Compound; Space group; Case; Theory; Remark; Result; experimental value
alpha-InCuSe2; -; -; PBE0-1/3; -; average volume per atom 25 Å3/atom; volume = 24.29 Å³/atom (diffraction)
InPt4Ba; F-43m; europium on the barium site (Eu_Ba), on 1 of 4 sublattice sites; mBEEF; -; "DOS within ~0.4 eV of E_F 0.604 states/eV per atom; near-E_F spin polarization 41.83 %; cell spin magnetic moment 6.588 μB; maximum local spin moment 6.554 μB"; -
ZrPd2P2; P-3m1; neutral P-on-Pd antisite, 30-atom cell, from the pure elements; HSE06; doubtful: it includes the strain energy of another functional's geometry; formation enthalpy 1.8 eV; -
CsClF2; C2/m; (100) slab, 12.5 Å thick film; PBEsol+D3; -; EA 3.2 eV; -
AgCl; -; slab model of the (001) surface, thickness of about 8 Å, with substitution of the outermost Ag by Rb; PBEsol; -; electron work function 1.5 eV; -
BiWSc2O8; Cmmm; -; TASK; -; DOS within ~0.4 eV of E_F 0.109 states/eV per atom; -
ZrTeS4; -; niobium on the tellurium site (Nb_Te) in a sheet, on 1 of 6 sublattice sites; PBEsol; -; energy of substitution -2.6 eV; -
Co2MgO3; Immm; -; LDA; "not the ground state; doubtful: it includes the strain energy of another functional's geometry"; formation energy from the elements -1.5 eV atom⁻¹; -
Pd3CuGa2; P4/mmm; (110) surface, 4.4 Å film; TM; -; DOS within ~0.2 eV of E_F 0.440 states/eV per atom; -
HfY2O5; Cmcm; (001) slab, 10.8 Å thick film; PBEsol; -; EA 1.3 eV; -
Ba2V3O9; P21; Hf substituting for V (site 3 of 3), 1 in 6; SOGGA; -; "cell spin magnetic moment 1 μB; maximum local spin moment 0.938 μB"; -
Co2HfSi2; I4/mmm; Sb substituting for Si, 1 in 10; r2SCAN; -; energy of substitution 2.5 eV; -
Zn6AgPt5; Cmmm; neutral vacant platinum site (Vac_Pt) (site 1 of 3), 36-atom supercell, elemental reference states; PET-MAD-S 1.6 (machine-learned potential); -; formation enthalpy 1.7 eV; -
AlGaNiO4; Imma; neutral gallium on the nickel site (Ga_Ni), 28-atom supercell; r2SCAN+rVV10; "not the ground state; doubtful: the moment doesn't fit the electron count, so bands are partly filled on this k-mesh"; "cell spin magnetic moment 5.292 μB; maximum local spin moment 1.562 μB"; -
Al4ScYN6; Pm; -; PET-MAD-S 1.6 (machine-learned potential); -; compression modulus 140 GPa; -
AlIn2Sc3; P4/mmm; germanium on the indium site (Ge_In), on 1 of 8 sublattice sites; rev-vdW-DF2; doubtful: it includes the strain energy of another functional's geometry; energy of substitution -0.2 eV; -
Y2Ba2O5; C2/m; (010) slab, 8.5 Å thick film; HSE06; -; EA 0.8 eV; -
Al4CoRh2Ir; R-3m; (10-10) slab, 6.0 Å thick film; HSE06; doubtful; electron work function 4.3 eV; -
Mg5CaP4; P-3m1; (11-20) slab, 4.2 Å thick film; PBEsol; -; ionization potential 4.5 eV; -
trigonal BaSi2; P-3m1; scandium on the barium site (Sc_Ba), 11.1% Sc substitution; r2SCAN+SOC; -; DOS within ~0.4 eV of E_F 0.272 states/eV per atom; -
orthorhombic perovskite GaYO3; -; (100) slab, 5.5 Å thick film; HSE06; -; EA 2.5 eV; -
CdZn3Mg4Te8; C2; -; PET-OMat-S+D3(BJ) (machine-learned potential); -; formation energy from the elements -0.6 eV atom⁻¹; -
KTlS; Pnma; -; PBEsol; -; "orientationally averaged effective hole mass (harmonic average) 2.085 mₑ; median ħω of optical transitions 4.104 eV"; -
TiZrSe4; P2/m; -; RPA@r2SCAN; -; ΔE_mix vs. P-3m1 TiSe2 and P-3m1 ZrSe2 22.52 meV per atom; -
Ti3Pt; Pm-3n; Y substituting for Pt, 25% Y; HSEsol; doubtful: the average over energy may be far from the value at the Fermi level itself, and can even change the other way; DOS within ~0.4 eV of E_F 0.723 states/eV per atom; -
AlZn2Pt; P63/mmc; -; r2SCAN; -; DOS within ~0.4 eV of E_F 0.215 states/eV per atom; -
YPo; Fm-3m; (10-10) surface, 7.6 Å film; TM; -; DOS within ~0.2 eV of E_F 0.757 states/eV per atom; -
SnCo2Zr2; P4/mbm; -; PBEsol; without LO-TO splitting; highest optical phonon frequency at Γ 237 cm⁻¹; -
Rh2Ru4NbTa; P4/mmm; tungsten on the niobium site (W_Nb), on 1 of 4 sublattice sites; optB88-vdW; -; DOS within ~0.4 eV of E_F 0.934 states/eV per atom; -
WNb; Amm2; (010) slab, 9.6 Å thick film; r2SCAN; -; DOS within ~0.2 eV of E_F 0.971 states/eV per atom; -
AlPtNb6; Pm-3; -; PET-OMat-S (machine-learned potential); -; compression modulus 161 GPa; -
Mn2CrSi; P4/mmm; neutral manganese on the chromium site (Mn_Cr), 32-atom supercell; OFR2; -; "DOS within ~0.4 eV of E_F 0.704 states/eV per atom; near-E_F spin polarization 5.17 %; cell spin magnetic moment 1.792 μB; maximum local spin moment 1.897 μB"; -